Calculated properties

- normal spinel Mg2SnO4 (Fd-3m): PBE+D3(BJ) (remark: doubtful: it includes the strain energy of another functional's geometry) relative energy vs. the Imma polymorph 18.97 meV atom⁻¹
- monoclinic AlGaO$_3$ (P2$_1$, #4), +1.5% strain along the [100] axis, no transverse cell relaxation: GLLB-SC calculated E$_g$^dir 6.553 eV; vs expt.: AlGaO3 (alloy, R-3c): band gap 6.45 eV (film, XPS energy-loss onset)
- monoclinic ReMoW$_2$S$_8$ (Cm, #8): PBE+D3(BJ) DOS within ~0.4 eV of E$_F$ 0.232 states/eV per atom
- orthorhombic Ti$_2$ZrHfO$_8$ (C222, #21), under biaxial strain of -1% in the (100) plane: DFT (PBE) total energy per atom referenced to zero strain 1.726 meV atom⁻¹, average in-plane stress (tensile positive) -1.947 GPa
- rhombohedral InCuC$_2$O$_6$ (R-3, #148): PBE+U cell volume per atom 11.1 Å^3/atom
- orthorhombic NbTaAsP (Pmm2, #25), under biaxial strain of +1.5% in the (001) plane: DFT (PBE) (remark: doubtful) DOS within ~0.2 eV of E$_F$ 0.105 states/eV per atom
- tetragonal SnMg$_2$SiN$_4$ (I-4, #82), ε$_{biax}$ = +4.5% in the (001) plane, all other strains zero: PET-OMat-S+D3(BJ) (machine-learned potential) total energy per atom referenced to zero strain 44.44 meV atom⁻¹, average in-plane stress (tensile positive) 11.86 GPa
- trigonal ordered CdS$_{0.5}$Se$_{0.5}$ (P3m1, #156): Stillinger-Weber (force field) cell volume per atom 26.2 Å^3/atom